monoclinic LaNbO4 | hybrid DFT (HSE06) | computed minimum direct energy gap 5.430 eV; vs experimental value: band gap = 4.35 eV (monoclinic fergusonite, powder, UV-vis diffuse reflectance)
Mg3BN3 [#123], at a pressure of 5 GPa | B1WC | computed minimum direct energy gap 1.483 eV
In5NP3As [#44] | HISS+SOC | computed minimum direct energy gap 0.883 eV | harmonic mean of the directional hole effective masses 0.171 m0
ZnAlPS [#160] | hybrid DFT (HSE06) | computed minimum direct energy gap 3.142 eV
CdBe2S2Se [#44], +1.6% uniaxial deformation along [100] | DD-r²SCANH | computed minimum direct energy gap 3.378 eV
PbAs2Te4 [#166] | hybrid DFT (HSE06) | computed minimum direct energy gap 0.911 eV
ScGaAlN3 [#107], +1.6% strain along [001], no Poisson relaxation | hybrid DFT (HSE06) | computed minimum direct energy gap 2.017 eV
ScAlN2 [#115], at a pressure of 8 GPa | MS0 | computed minimum direct energy gap 3.408 eV
Zn8S3Se5 [R3m] | hybrid DFT (HSE06) | computed minimum direct energy gap 2.434 eV
β-InSe [P63/mmc], +0.5% uniaxial strain along [11-20] | RS-DDH | computed minimum direct energy gap 1.236 eV; vs experimental value: InSe (P63/mmc): band gap = 1.34 eV (as the energy of the lowest free exciton, at 17 K, by optical absorption, on a single crystal)
AlB3P2As2 [P3m1], +2% biaxial strain in the (0001) plane | MN15-L (remark: doubtful: the gap is so narrow that the bands may be crossed or inverted) | computed minimum direct energy gap 0.767 eV
NaIF2 [#194] | DFT-PBEsol | computed minimum direct energy gap 0.429 eV
Hg2Cd3S5 [#160] | HSEsol | computed minimum direct energy gap 1.189 eV
GaSiCN [#156], lattice parameters set to AlSiCN values | DD-RSH-CAM | computed minimum direct energy gap 4.851 eV
open-framework Si (Si24) | sX-LDA | computed minimum direct energy gap 0.807 eV; vs experimental value: smallest direct gap = 1.51 eV (single crystal, optical absorption)
MgCdZn2S4 [P-42m] | mBJ | computed minimum direct energy gap 3.571 eV
Ca3PBr3 [Pm-3m], -0.5% uniaxial strain along [001] | HSEsol | computed minimum direct energy gap 2.470 eV
CdZnSSe [#160], -4.5% uniaxial deformation along [0001] | HLE17 | computed minimum direct energy gap 1.735 eV; vs experimental value: Cd0.5Zn0.5S0.5Se0.5 (wurtzite, P63mc): band gap = 2.45 eV (film, 300 K, optical transmission)
Mg2CdZn2S5 [#119] | PBEsol+D3(BJ) | computed minimum direct energy gap 1.972 eV
BaZrS3 [#65] | DSH | computed minimum direct energy gap 1.688 eV; vs experimental value: BaZrS3 (perovskite, Pnma): band gap = 1.73 eV (direct, UV-Vis and photoluminescence)
Br [#166] | r²SCAN+D3(BJ) | computed minimum direct energy gap 0.691 eV
ceria (CeO2), +1.5% equibiaxial strain in (111), other strain components zero | DD-r²SCANH | computed minimum direct energy gap 3.262 eV; vs experimental value: unstrained CeO2 (fluorite, Fm-3m): smallest direct gap = 3.37 eV (powder, diffuse reflectance)
RbSiH2 [C2] | HSE03 | computed minimum direct energy gap 2.825 eV
Y3CuSnSe7 [#173], lattice parameters set to La3CuSnSe7 values | hybrid DFT (HSE06) | computed minimum direct energy gap 2.281 eV